First-principles data

At the r2SCAN+rVV10 level, Ag2ZnSiTe4 in I-4 shows a bulk modulus K of 50 GPa.

At the r2SCAN level, B3 CaS shows an average volume per atom of 31 Å^3/atom. In the lab, CaS (Fm-3m) shows a volume of 23.03 Å³/atom (diffraction).

At the r2SCAN+rVV10 level, K2AgVSe4 in Fddd shows an average volume per atom of 28 Å^3/atom. In experiments on it, the volume is 28.67 Å³/atom (diffraction).

According to r2SCAN, the neutral point defect V_O in PtSnO4 in P2/m has a change in total supercell magnetisation on introducing a vacancy of 0.00 μB.

At the r2SCAN level, the LaNiIn4 (112) surface in Cmcm (remark: on (112), S next to La and Ni, H to In and La) shows a dissociative chemisorption energy of H2S with fragments on neighbouring sites at the r²SCAN level of -1.51 eV.

At the r2SCAN level, the TaAu (001) surface in P4/mmm shows a specific surface energy of 2.2 J/m2.

According to r2SCAN, B2 ScPt in Pm-3m has a theoretical density of 11.25 g/cm³, an atomisation energy per atom of 6.16 eV/atom and a DOS(EF) of 0.543 per eV per atom.

At the LDA level, rock-salt ZrN in Fm-3m (compare: structure) shows a V_LDA of 11.58 Å^3/atom and an E_form calculated within the LDA of -2.143 eV/atom. As measured, it has a volume of 11.99 Å³/atom (diffraction) and a formation enthalpy of -366 kJ/mol, or -1.9 eV/atom (cubic).